Calculated properties

Experimentally, bulk C (diamond, Fd-3m) has a band gap of 5.3 eV (0 K). We ran PBE0@PBE on C (111) [Fd-3m] (hydrogen-terminated film, 6.2 Å thick) and found that its theoretical E_gap is 4.32 eV.
In the lab, BaZr0.5Sn0.5O3 (alloy, Pm-3m) shows a band gap of 4.2 eV (UV-vis diffuse reflectance at room temperature). We ran DFT-HSE06 on Ba2ZrSnO6 [P4/mmm] and found that its theoretical width of the largest electronic gap close to EF is 3.842 eV and its theoretical occupied-unoccupied gap is 3.842 eV.
When a neutral Ge interstitial in LaAl2Ge2 [P-3m1] (under -1.5% of biaxial strain in the (0001) plane, 45-atom cell, from the pure elements) is calculated with DFT-r2SCAN (remark: doubtful), the formation energy E_f is 2.22 eV.
We ran DFT-r2SCAN on Sc5Al2N7 [C2/m] and found that its formation enthalpy is -1.91 eV/atom.
When N replacing C (NC) (next to 4 Ta) in TaSiC2 [P63mc] (1 of 24 replaced) is calculated with DFT-r2SCAN, the density of electronic states g(E) within roughly 0.4 eV on either side of the Fermi level is 0.242 states/eV per atom.
We ran MACE-MPA-0 (machine-learned potential) on Sb replacing Pb (SbPb) (site 1 of 3) in ordered PbS0.2Se0.8 [C2/m] (1 of 15 replaced) and found that its substitutional energy is 0.94 eV.
We ran DFT-PBEsol on a neutral O interstitial (O_i) in Ta2CuAl [Pmmm] (32-atom simulation cell) and found that its maximum displacement of a host atom from its unrelaxed position is 0.379 Å.
We ran DFT-PBEsol on CaCO [I4mm] and found that its formation enthalpy is -0.73 eV/atom.
When vanadium replacing W in Hf2Nb3WN6 [P3m1] (1 of 4 replaced) is calculated with DFT-r2SCAN (remark: doubtful: it includes the strain energy of another functional's geometry), the substitutional energy is -2.36 eV.
When Co3Cu3Al2 (10-10) [R-3m] (slab thickness = 4.7 Å) is calculated with DFT-PBE, the vacuum work function is 4.41 eV.
We ran DFT-PBEsol on Hg2ZnSTe2 (010) [Imm2] (slab thickness = 4.4 Å) and found that its EA is 3.75 eV.
We ran DFT (LDA) on Co2NiCu [C2/m] and found that its net magnetization is 0.90 Bohr magnetons per atom.
When the (11-20) surface of CSi3 [R3m] (6.6 Å film) is calculated with DFT (LDA), the vacuum work function is 4.95 eV.
In experiments on Tl2CdGeTe4 (I-42m), the volume is 31.08 Å³/atom (175 K, diffraction). When Tl2CdGeTe4 [I-42m] is calculated with MACE-MPA-0 (machine-learned potential), the atomic volume is 33.9 Å^3/atom.
When a two-dimensional (2D) nanosheet of WSeTe [P63mc] (1-layer) is calculated with r2SCAN+rVV10 (remark: doubtful), the IP is 5.52 eV.
We ran DFT-PBEsol on neutral C on the Ge site (CGe) in Si4GeC3 [P-43m] (32-atom simulation cell) and found that its average outward relaxation of the first-neighbor shell around the defect is -0.285 Å and its maximum displacement of a host atom from its unrelaxed position is 0.285 Å.
We ran DFT-PBE on fcc Ru (111) (slab thickness = 13.0 Å) and found that its density of electronic states g(E) within roughly 0.2 eV on either side of the Fermi level is 1.341 states/eV per atom.
As measured, SrZrO3 (Pnma) has a bulk modulus of 157 GPa (powder, quoted from McKnight et al. and Knight and Bull). When cubic SrZrO3 [Pm-3m] is calculated with SevenNet-l3i5 (machine-learned potential), the bulk modulus B0 is 154 GPa.
We ran DFT-PBEsol on the (001) surface of CaCl2-type CaBr2 [Pnnm] (4.3 Å film) and found that its specific surface energy is 0.23 J/m2.
Measurements on InBr (Cmcm) find a volume of 32.67 Å³/atom (diffraction). When InBr [Cmcm] is calculated with DFT-PBEsol, the atomic volume is 30.3 Å^3/atom.
When a neutral Se monovacancy (VSe) in MoSSe [P-6m2] (24-atom simulation cell) is calculated with r2SCAN+D3(BJ), the average outward relaxation of the first-neighbor shell around the defect is -0.050 Å and the maximum displacement of a host atom from its unrelaxed position is 0.062 Å.
When Co5Ni (001) [P2/m] (slab thickness = 12.0 Å) is calculated with DFT-PBEsol, the net magnetization is 1.48 Bohr magnetons per atom.
When HfSnO4 (100) [Cmmm] (slab thickness = 10.3 Å) is calculated with DFT-PBE, the theoretical E_gap is 1.05 eV.
When InScGaN3 [Cm] is calculated with MACE-MPA-0 (machine-learned potential), the atomic volume is 14.1 Å^3/atom.